Computed values

RhNiF6 (R-3) (biaxially strained by +1.2% in the (0001) plane) was studied in HSE06, where its largest local spin magnetic moment μ_spin equals 1.790 μB.
K3O4Cl (I4/mmm) was studied in r2SCAN, where its lowest optical phonon frequency at Γ (imaginary shown as negative) equals 43.55 cm^-1.
Within WC, Ir2WV (Cmmm) is found to have a density of states within about 0.2 eV of the Fermi energy of 0.797 states/eV per atom and a Fermi velocity averaged over the Fermi surface of 4.774 10⁵ m/s.
Within r2SCAN, IrAsSe (P2_13) is found to have a highest zone-center phonon frequency of the computed cell of 279.3 cm^-1.
Within PBEsol, AlB2N3 (Imm2) (-0.5% [010] uniaxial strain) is found to have a strain energy of 0.338 meV per atom and a σ_uniaxial (tensile > 0) of -2.884 GPa.
Within rVV10, Ag2N2C2SO (Pm) is found to have a V/N of 17.4 Å³/atom.
PdTi5 (Cmmm) was studied in PBEsol, where its formation energy per atom equals -0.20 eV/atom.
Within MS-B86bl, Ga3AlN2Sb2 (R3m) is found to have a density of states within about 0.2 eV of the Fermi energy of 0.293 states/eV per atom.
In experiments on Au2K (P63/mmc), the volume is 22.34 Å³/atom (diffraction). Within PET-OMAD-S (machine-learned potential), Au2K (Imma) is found to have a V/N of 24.4 Å³/atom.
GaInSSe2 (Cc) (biaxially strained by -1% in the (010) plane) was studied in PET-MAD-S 1.6 (machine-learned potential), where its V/N equals 26.0 Å³/atom.
TiMo2TaSi4 (Pmm2) (+3% uniaxial strain along [010]) was studied in LDA, where its density of states within about 0.2 eV of the Fermi energy equals 0.455 states/eV per atom.
Experiment gives HgCu2GeS4 (I-42m) a volume of 19.84 Å³/atom (diffraction). Within HISS, wurtzstannite HgCu2GeS4 is found to have a V/N of 19.9 Å³/atom.